DFT results

NbSTe (R3m)
functional: LDA
volume: 21.5 Å³ per atom

Ni4SiGe3 (Pm), +2% biaxial strain in the (100) plane
functional: PBE
volume: 13.7 Å³ per atom

Cu4InGa3O8 (C2/m)
functional: LDA
lattice constant a: 23.21 Å
lattice constant b: 3.012 Å
lattice constant c: 5.253 Å
density: 6.551 g/cm³
mean distance to the nearest neighbour: 1.860 Å
β of the conventional cell: 102.9 °

Mg3Cd (Pm-3m)
functional: r2SCAN+rVV10
volume: 21.3 Å³ per atom

Co2Ni2Cu4Al7 (P3m1), -3.6% biaxial strain in the (0001) plane
functional: PBE
volume: 13.5 Å³ per atom

TaNbO5 (Cm), -1.5% biaxial strain in the (001) plane
functional: HSE06@PBE
calculated smallest direct gap: 4.951 eV

2H-ScCuO2 (P6_3/mmc), +0.8% biaxial strain in the (0001) plane
functional: HSE06
remark: doubtful: the step to a band edge, which was taken from another method's bands, may not hold here
calculated smallest direct gap: 3.881 eV
experimental value: unstrained ScCuO2 (3-layer polytype, R-3m): optical gap 3.88 eV (powder, UV-vis absorption spectra)

Co2Ni2GeSi3 (Pm)
functional: optB86b-vdW
density of states within about 0.2 eV of the Fermi level: 0.377 states/eV per atom

CdTeMoO6, sheet, +1.5% biaxial strain in its plane
functional: LDA
remark: doubtful
hole mass (harmonic mean over directions): 2.254 m_e
energy relative to the unstrained cell: 3.143 meV/atom

calcite-type vanadium borate
functional: r²SCAN
calculated band gap: 0.35 eV

SnCdZn4O6 (R3)
functional: LDA
formation energy: -1.55 eV per atom

TiMoN2 (P-3m1)
functional: r2SCAN+rVV10
calculated band gap: 0.00 eV

MnFeNi6 (P4/mmm), -3.6% biaxial strain in the (001) plane
functional: PBEsol
lattice constant a: 3.373 Å
lattice constant c: 7.276 Å
density: 9.287 g/cm³
mean distance to the nearest neighbour: 2.385 Å
shortest distance from Mn to its first shell of neighbours: 2.385 Å
longest distance from Mn to its first shell of neighbours: 2.498 Å

Na2AlInSi4O12 (C2), +2.4% biaxial strain in the (001) plane
functional: mBJ
calculated smallest direct gap: 6.270 eV

Au (Fm-3m)
functional: PBEsol
density of states within about 0.2 eV of the Fermi level: 0.285 states/eV per atom
mean Fermi velocity: 13.36 10⁵ m/s
shear modulus (Hill average): 25.55 GPa
Young's modulus (Hill average): 73.09 GPa
elastic constant C11: 193.3 GPa
elastic constant C12: 165.0 GPa
experimental value: shear modulus 27 GPa (polycrystal, pure, annealed), Young's modulus 82.7 GPa (298 K), C11 186 GPa (fcc), C12 162.98 GPa (single crystal, 296.5 K)

Al4P3As (I-42m)
functional: rSCAN
elastic constant C13: 64.38 GPa
elastic constant C33: 132.8 GPa
elastic constant C44: 64.95 GPa
Poisson's ratio (Hill average): 0.258
Vickers hardness (empirical estimate): 7.589 GPa
longitudinal speed of sound in a polycrystal: 7.530 km/s

ScAgTi2O6 (I-42m)
functional: LDA
calculated smallest direct gap: 1.680 eV

4H-SiC (P63mc), -1.6% biaxial strain in the (0001) plane
functional: PBE
strain normal to the (0001) plane: 0.314 %

YNbO4 (yttrium niobate) (P2_1), -2% biaxial strain in the (001) plane
functional: PBEsol
calculated smallest direct gap: 2.882 eV
experimental value: unstrained YNbO4 (monoclinic fergusonite, C2/c): band gap 4.55 eV (powder, UV-vis diffuse reflectance)

Y3In4AlN8 (C222), +1.5% uniaxial strain along [100]
functional: MACE-MPA-0+D3(BJ) (machine-learned potential)
volume: 13.0 Å³ per atom

Pd4Au3Ag2In3 (P-3m1), at 6 GPa
functional: PBEsol
density of states within about 0.4 eV of the Fermi level: 0.322 states/eV per atom

w-BN (P63mc), +2% uniaxial strain along [0001], other dimensions held
functional: GW (G0W0@LDA)
calculated smallest direct gap: 9.953 eV
experimental value: BN (hexagonal (layered), P63/mmc): smallest direct gap 6.42 eV (film, 300 K, photocurrent excitation spectroscopy)

hexagonal diamond Si (P63/mmc), +0.8% uniaxial strain along [0001]
functional: modified Tersoff (force field)
energy relative to the unstrained cell: 0.751 meV/atom
uniaxial stress, positive in tension: 1.510 GPa

Rh (rhodium) (Fm-3m)
functional: r²SCAN
elastic constant C44: 188.5 GPa
Poisson's ratio (Hill average): 0.260
longitudinal speed of sound in a polycrystal: 6.286 km/s
transverse speed of sound in a polycrystal: 3.581 km/s
elastic Debye temperature: 492.4 K
experimental value: C44 184 GPa (single crystal), Poisson's ratio 0.26 (fcc, 293 K), longitudinal speed of sound 6190 m/s (fcc, 293 K), transverse speed of sound 3470 m/s, or 3.47 km/s, Debye temperature 478 K (from the low-temperature heat capacity, on a sample of 99.98% purity)

YScSb4 (Amm2), -3.6% biaxial strain in the (100) plane
functional: optB88-vdW
volume: 26.0 Å³ per atom

K3GaSe3 (P2_1/c), -4.5% biaxial strain in the (010) plane
functional: HSE06@PBE
calculated band gap: 2.96 eV

LiLu4AlS8 (F-43m)
functional: PBEsol
volume: 22.1 Å³ per atom

beta-LiPb
functional: PET-OMAD-S (machine-learned potential)
shear modulus (Hill average): 12.98 GPa
Young's modulus (Hill average): 34.50 GPa
elastic constant C11: 50.35 GPa
elastic constant C12: 25.33 GPa
elastic constant C44: 13.30 GPa
Poisson's ratio (Hill average): 0.329

InGa2N2Sb (Imm2)
functional: PET-OMat-S (machine-learned potential)
shear modulus (Hill average): 38.13 GPa
Young's modulus (Hill average): 98.31 GPa
Poisson's ratio (Hill average): 0.289
longitudinal speed of sound in a polycrystal: 4.517 km/s
transverse speed of sound in a polycrystal: 2.461 km/s
elastic Debye temperature: 313.2 K

KFe2Al9 (P6/mmm)
functional: PBE
largest spin moment on one atom: 0.000 μB

SnSiGe2 (P3m1), +3% biaxial strain in the (0001) plane
functional: GFN1-xTB (tight binding)
energy relative to the unstrained cell: 16.52 meV/atom
mean in-plane stress, positive in tension: 3.290 GPa

cubic perovskite RbZnF3 (Pm-3m), +1.5% biaxial strain in the (111) plane
functional: r2SCAN+D3(BJ)
energy relative to the unstrained cell: 2.932 meV/atom
mean in-plane stress, positive in tension: 2.229 GPa